First-principles data

We ran DFT (PBE) on the (001) surface of Li2AgSn2 (I41/amd) (9.9 Å film) and found that its mean density of states in a window of roughly ±0.2 eV centred on E_F is 0.521 states/eV per atom.
When the Ga(Ni) defect (next to 8 Al) in tetragonal Al2Ni3Mn (P4/mmm, No. 123) (1 in 12) is calculated with DFT (PBEsol), the ΔE_sub is 1.70 eV.
We ran DFT (PBE) on monoclinic MoP4(001) (C2/c, No. 15) (10.8 Å film) and found that its vacuum work function is 4.85 eV.
We ran DFT (PBEsol) on a sheet of Janus PtSSe (2 layers) (remark: doubtful) and found that its ionization energy is 5.71 eV.
We ran PBE+D3(BJ) on the Ge(As) defect (site 7 of 7) in monoclinic SbAs7 (Pm, No. 6) (1 in 28) and found that its unit-cell parameter a is 6.644 Å, its b is 3.836 Å, its cell parameter along the c axis is 7.264 Å, its mean dopant–neighbour distance over the 3 closest atoms is 2.566 Å and its volume change per atom is 0.086 %.
We ran DFT (LDA) on a sheet of monoclinic Bi3Tl2Pt4I3 (Cm, No. 8) (1 layer) (remark: doubtful) and found that its ionization energy is 4.96 eV.
We ran DFT (PBEsol) on S substituting for As in wurtzite BAs (P63mc) (under -2% of biaxial strain in the (0001) plane, 1 in 18) (remark: doubtful: it includes the strain energy of another functional's geometry) and found that its ΔE_sub is 1.24 eV.
When thortveitite-type V2Mn2O7 is calculated with DFT (LDA) (remark: not the ground state), the maximum local spin moment is 4.152 Bohr magnetons. Experimentally, V2Mn2O7 (alpha, triclinic, P-1) has an ordered moment of 5.19 μB (single crystal, for Mn, 4 K, single-crystal neutron diffraction refinement).
We ran SCAN on a sheet of WSe2 and found that its ionization energy is 5.30 eV.
When the N(C) defect (site 1 of 3) in trigonal Ta5ZrC6 (P-3m1, No. 164) (1 in 24) is calculated with DFT (r2SCAN), the ΔE_sub is -0.74 eV.
We ran DFT (PBE) on the Zr(La) defect in rock salt LaAs (Fm-3m, No. 225) (1 in 27) and found that its mean density of states in a window of roughly ±0.4 eV centred on E_F is 0.151 states/eV per atom.
When the V(Fe) (q = 0) defect in alpha′-FeCo (32-atom cell) is calculated with DFT (PBE), the total spin moment per cell is 69.66 Bohr magnetons and the maximum local spin moment is 2.841 Bohr magnetons.
We ran vdW-DF2 on the Fe(Zr) defect in cubic perovskite ZrBaO3 (1 in 8) and found that its total spin moment per cell is 4 Bohr magnetons and its maximum local spin moment is 3.341 Bohr magnetons.
We ran DFT (r2SCAN) on the Al(Ca) (q = 0) defect in orthorhombic Al4CaBa (Pmmm, No. 47) (24-atom cell, from the pure elements) (remark: doubtful: it includes the strain energy of another functional's geometry) and found that its defect formation energy is 2.19 eV.
When trigonal HgTe (P3221, No. 154) is calculated with PET-OMAD-S (machine-learned potential), the formation energy from the elements is -0.10 eV per atom. When HgTe (cubic, F-43m) is measured, the formation enthalpy is -0.167 eV/atom (298 K).
When cubic Sc (Fm-3m, No. 225) is calculated with DFT (LDA), the volume is 22.4 Å3/atom. Measurements on it find a volume of 23.41 Å³/atom (diffraction).
We ran PBE+D3(BJ) on a sheet of rhombohedral BiAsSeTe2 (R3m, No. 160) (2 layers) and found that its energy of cleavage is 0.48 J/m2.
We ran DFT (PBEsol) on the V(Zr) (q = 0) defect in tetragonal ZrGeSb (P4/nmm, No. 129) (24-atom cell, from the pure elements) and found that its defect formation energy is 4.09 eV.
When a neutral Sn-on-Hf antisite (8-fold site) in Hf2SnSiO8 (I-4m2) (24-atom cell) is calculated with PW91, the calculated widest DOS gap near the Fermi level E_F is 2.447 eV and the calculated occupied-unoccupied gap is 2.447 eV.
We ran HSE06@PBE on beta-Ge3N4(0001) (P63/m, No. 176) (6.2 Å film) and found that its ionization energy is 7.05 eV.
We ran DFT (PBEsol) on a (101) film of CuAl2 (about 8 Å thick, with Zn for the outermost Cu) and found that its nearest-neighbor distance averaged over all atoms is 2.502 Å, its distance between the outermost atomic planes is 6.300 Å and its distance from a substituent to the closest unsubstituted atom of the slab is 2.459 Å.
We ran DFT (PBE) on orthorhombic CoFeB2(100) (Pmn21, No. 31) (4.5 Å film) and found that its mean density of states in a window of roughly ±0.2 eV centred on E_F is 0.644 states/eV per atom, its spin polarization near the Fermi level is -32.54 % and its maximum local spin moment is 1.804 Bohr magnetons.
When orthorhombic Pb7La3 (Cmmm, No. 65) is calculated with DFT (LDA), the formation energy from the elements is -0.60 eV per atom.
We ran DFT (PBEsol) on CuPt-ordered AlInP2(11-20) (R3m, No. 160) (8.0 Å film) and found that its nearest-neighbor distance averaged over all atoms is 2.389 Å, its height difference between the highest and lowest nuclei in the film is 6.754 Å and its shortest interatomic distance is 2.336 Å.